In experiments on unstrained Ba3Al2Sn2 (Immm), the volume is 35.41 Å³/atom (diffraction). PET-OMat-S (machine-learned potential) predicts that Ba3Al2Sn2 (Immm) (+2.4% (001) biaxial strain) has a mean atomic volume of 38 Å^3/atom.

DFT-PBEsol predicts that cesium lead iodide (I4/mcm) (+3.6% [100] uniaxial strain, lateral dimensions fixed) has a computed minimum direct energy gap of 1.401 eV.

In experiments on MnGeO3 (R-3), the ordered moment is 4.6 μB (for Mn, at 4.2 K, by neutron diffraction, on a powder). DFT-PBEsol predicts that ilmenite-type manganese metagermanate (+2% [0001] uniaxial strain, lateral dimensions fixed) has a max. atomic spin moment ms of 4.286 μ_B, an E(ε) − E(0) of 3.008 meV per atom and an applied uniaxial stress (σ > 0 for tension) of 4.886 GPa.

DFT-PBE predicts that titanium orthosilicate (R-3m) (under 4 GPa pressure) has a unit-cell parameter a of 5.385 Å, a lattice parameter c of 28.50 Å, a density of 1.948 g/cm3, a mean nearest-neighbour distance of 1.681 Å, a shortest Ti nearest-neighbour distance of 1.764 Å and a longest Ti bond length in the first coordination shell of 1.811 Å.

PBE0 gives AlB2N2P (P-6m2) (under 1 GPa pressure) a computed minimum direct energy gap of 0.906 eV.

In the lab, unstrained TiO2 (anatase, I41/amd) shows a highest zone-centre phonon of 639 cm⁻¹ (powder, Raman). rev-vdW-DF2 gives titanium dioxide (anatase) (under uniaxial strain of -0.75% in the [001] direction) (remark: without LO-TO splitting) a maximum zone-center phonon frequency (no LO-TO splitting) of 629 cm-1.

DFT-PBE gives Sr3HfTi2O9 (P4/mmm) an electron effective mass of 0.62 m0.

Experiment gives Si (Fd-3m) a Young's modulus of 163 GPa (single crystal, listed for {111} crack plane), a Poisson's ratio of 0.23 (substrate) and a longitudinal speed of sound of 8429 m/s. Experiment gives Si (diamond cubic, Fd-3m) a shear modulus of 63.7 GPa (300 K, square root of c44(c11-c12)/2 from single-crystal constants). Experiment gives Si (diamond, Fd-3m) a Knoop hardness of 1150 kgf/mm², or 11.28 GPa (300 K). PET-OMAD-S (machine-learned potential) predicts that hexagonal diamond silicon (P63/mmc) has a VRH shear modulus G of 49.81 GPa, an E_Hill of 125.1 GPa, a relative total energy (Cmcm phase taken as zero) of -88.33 meV per atom, a νH of 0.256, an empirical Vickers hardness estimate of 7.521 GPa and an aggregate compressional wave velocity VP of 8.076 km/s.

DFT-PBE gives BN (F-43m) (-1% biaxial strain in the (001) plane) an E(ε) − E(0) of 3.394 meV per atom and an average in-plane stress (tensile positive) of -9.079 GPa.

DFT-PBE predicts that TiVO4 (Cmmm) (+3% (001) biaxial strain) has a magnetic moment of 0.2 μ_B/atom.

DFT-PBE predicts that Ta2CO (P-6m2) has a computed band gap of 0.0 eV.

DFT-PBEsol gives Hf3Nb3C4 (P3m1) a mean atomic volume of 14 Å^3/atom.

DFT-PBEsol gives YScAlN3 (Cm) a computed band gap of 0.4 eV.

DFT-PBEsol gives NaMgAs (P4/nmm) (-1.5% [100] uniaxial strain, lateral dimensions fixed) (remark: doubtful) a static k value of 16.

MACE-MPA-0 (machine-learned potential) gives HfZr2TiSi4 (Pmm2) a lowest Γ-point phonon frequency excluding acoustic modes (imaginary reported as negative) of 54.25 cm-1.

DFT-PBEsol predicts that cubic strontium titanate (under 5 GPa pressure) (remark: doubtful) has a hole effective mass mh* harmonically averaged over directions of 1.093 m0.